Simulation summary

TaV2SiC4 (P3m1), -1% biaxial strain in the (10-10) plane | r²SCAN | D(E) averaged from about 0.2 eV below to about 0.2 eV above EF: 0.575 states/eV per atom | ΔE vs. the undeformed cell: 2.847 meV atom⁻¹ | mean biaxial stress (tension positive): -3.934 GPa
Ta3Sb2 (R-3m) | M06-SX | D(E) averaged from about 0.2 eV below to about 0.2 eV above EF: 0.332 states/eV per atom
GdPdZn2Al (Imm2) | HSEsol | D(E) averaged from about 0.2 eV below to about 0.2 eV above EF: 0.446 states/eV per atom | spin polarization P close to the Fermi level: 1.21 % | largest atomic spin magnetic moment: 7.170 Bohr magnetons
MgAgInSn (Cm) | HSE06 | D(E) averaged from about 0.2 eV below to about 0.2 eV above EF: 0.279 states/eV per atom | average Fermi velocity: 7.064 10⁵ m/s
LaScNi2Sn2 (P-3m1) | HISS+SOC | D(E) averaged from about 0.2 eV below to about 0.2 eV above EF: 0.296 states/eV per atom
PbGe4 (R3m), on the lattice of SnGe4 | MS2 | D(E) averaged from about 0.2 eV below to about 0.2 eV above EF: 0.095 states/eV per atom
LaMnSi (P4/nmm) | r²SCAN (remark: doubtful: it relaxed to a cell whose proportions differ from the given one's by over 8%) | D(E) averaged from about 0.2 eV below to about 0.2 eV above EF: 0.490 states/eV per atom | spin polarization P close to the Fermi level: -49.29 % | largest atomic spin magnetic moment: 3.891 Bohr magnetons [expt.: ordered moment = 3.27 μB (powder, for Mn, 1.4 K, neutron diffraction)]
SrCu2Ge (R-3m) | LDA | D(E) averaged from about 0.2 eV below to about 0.2 eV above EF: 0.323 states/eV per atom | average Fermi velocity: 6.997 10⁵ m/s
Ti6ZnAs2 (P-62m) | LDA | D(E) averaged from about 0.2 eV below to about 0.2 eV above EF: 0.686 states/eV per atom
Mg4Pt3AuGa2 (C2), (001) biaxial strain, ε = +1% | HSE06 | D(E) averaged from about 0.2 eV below to about 0.2 eV above EF: 0.263 states/eV per atom | ΔE vs. the undeformed cell: 1.677 meV atom⁻¹ | mean biaxial stress (tension positive): 1.579 GPa
CuNiP (P4/nmm) | HSE06 | D(E) averaged from about 0.2 eV below to about 0.2 eV above EF: 0.443 states/eV per atom
BaAgAu2Ga (I-4m2) | AM05 | D(E) averaged from about 0.2 eV below to about 0.2 eV above EF: 0.369 states/eV per atom